Simulation summary

Formula, Symmetry, Method, Result, lab value
hexagonal Ca2CuAuAs2, P-6m2, r2SCAN meta-GGA, elastic modulus c11 163 GPa; elastic modulus c12 74.8 GPa; elastic modulus c13 28.1 GPa; elastic modulus c33 86.4 GPa; elastic modulus c44 30.5 GPa, -
orthorhombic Rb2VAs2, Ibam, r²SCAN+rVV10, dNN(V–As) 2.41 angstrom; dNN(Rb–As) 3.47 angstrom, -
tetragonal CaCuMg14O16, P4/mmm, r2SCAN meta-GGA, elastic modulus c11 297 GPa; elastic modulus c12 94.1 GPa; elastic modulus c13 98.0 GPa; elastic modulus c33 280 GPa; elastic modulus c44 138 GPa; elastic modulus c66 140 GPa, -
monoclinic C16H8Br2O4, C2/c, r²SCAN+rVV10, calculated smallest direct gap 3.55 eV, -
tetragonal Cs2TcOF5, I4mm, r2SCAN meta-GGA, effective density of states at the valence band edge at 300 K 9.1e+20 cm^-3; splitting between the top valence band and the next same-spin band 1.03 eV; energy separation between the spin-up and spin-down valence-band maxima 2.77 eV, -
trigonal Mg3Rh2Pt, P-3m1, r2SCAN meta-GGA, cell volume per atom 14.9 A^3/atom, -
tetragonal Y3Pd2In, P4/mmm, r2SCAN meta-GGA, Drude plasma energy ħΩ_p 4.94 eV; Fermi-surface rms average of vF 6.13 ×10⁵ m/s; ρλ 12.8 ×10⁻¹⁶ Ω m²; minimum unscreened plasma frequency 4.52 eV; maximum plasma frequency 5.13 eV; ρλ product along the best axis 11.8 ×10⁻¹⁶ Ω m², -
orthorhombic Ba3Pd2As2, Immm, r²SCAN+rVV10, average interband contribution to Im(ε) in the 800–2500 nm range 7.7, -
orthorhombic Mg4PtGa3, Pmm2, r2SCAN meta-GGA, ρλ product along the least favorable axis 29.9 ×10⁻¹⁶ Ω m², -
monoclinic Sr2FeTaO6, P21/c, GW (G₀W₀@r²SCAN), calculated smallest direct gap 3.26 eV; calculated Eg (with SOC) 3.19 eV; quasiparticle weight at the valence band maximum 0.75; Z_CBM 0.68, "Sr2FeTaO6 (alloy, Pnma): band gap = 2.08 eV (nanostructure, diffuse reflectance)"
orthorhombic Cu2MnGeSe4, Pmn21, HSE06 hybrid DFT, calculated smallest direct gap 1.32 eV, band gap = 1.48 eV
BaNbF6, P-1, r2SCAN meta-GGA, highest spin moment in any atom-centred sphere 0.46 μB, -